Computed values

Ni3CoNb2 (space group P63/mmc, no. 194), iron dopant on a cobalt site, site fraction 1/6
functional: optPBE-vdW
remark: doubtful
total magnetization of the cell: 5.864 Bohr magnetons

MgTeMoO6 (space group P21212), sheet, 2 layers
functional: EV93
ionization potential: 7.39 eV

Y4Sb3S (space group Cmmm), neutral Y interstitial, 32-atom cell, from the pure elements
functional: PBEsol
energy of formation: 3.03 eV

Nb2Ta8Zr, (001) film, ~7 Å thick, indexed on the ordered crystal's axes, outermost Ta replaced by W
functional: HISS
calculated energy band gap: 0.00 eV

CrW3B4 (space group P1, no. 1), selenium dopant on a boron site (site 4 of 4), site fraction 1/16
functional: r²SCAN+SOC
near-Fermi-level density of states (DOS, window half-width ≈ 0.4 eV): 0.428 states/eV per atom

NiCdF4, (010) film, ~10 Å thick ({110} of the parent tetragonal lattice), outermost F replaced by H
functional: PBEsol+DMFT
max. long-lived d moment (PM state): 1.939 Bohr magnetons
maximum equal-time d-shell moment: 1.955 Bohr magnetons

AlAg3(100) slab (space group C2/m, no. 12), 6.0 Å thin film
functional: PBEsol
near-Fermi-level density of states (DOS, window half-width ≈ 0.2 eV): 0.341 states/eV per atom

Co6Hf3B3SiGe2 (space group Fmm2, no. 42)
functional: PET-OMat-S (machine-learned potential)
formation enthalpy: -0.57 eV atom⁻¹

Zr2Co2Sn (space group Cmmm), (110) surface, 11.2 Å film
functional: LDA
electron work function: 3.89 eV

Li2TlAlSe4 (space group I-4), neutral Se vacancy, 32-atom cell, from the pure elements
functional: r2SCAN
energy of formation: 2.05 eV

Zr4N(110) slab (space group Cmce, no. 64), 8.4 Å thin film
functional: PBEsol
electron work function: 3.19 eV

Bi2MnSe4 (space group I41/amd, no. 141)
functional: LDA
highest spin moment of any atom: 4.402 Bohr magnetons
lab value: Bi2MnSe4 (C2/m): ordered moment 3.45 μB (single crystal, for Mn, 4.2 K, single-crystal neutron diffraction)

In2AgSr(11-20) slab (space group R-3m, no. 166), 9.3 Å thin film
functional: r2SCAN
electron work function: 3.69 eV

Pb2SSe(100) slab (space group Pmn21, no. 31), 8.6 Å thin film
functional: WC
calculated energy band gap: 1.11 eV
lab value: bulk PbS0.5Se0.5 (alloy, Fm-3m): band gap 0.33 eV (300 K)

LaSr2NaS4 (space group P2/m, no. 10), neutral vacant strontium site (site 1 of 2), 32-atom supercell, elemental reference states
functional: PBEsol+D3(BJ)
remark: doubtful: it includes the strain energy of another functional's geometry
energy of formation: 7.80 eV

CuPdZrMg(110) slab (space group F-43m, no. 216), 11.3 Å thin film
functional: PBEsol
electron work function: 3.81 eV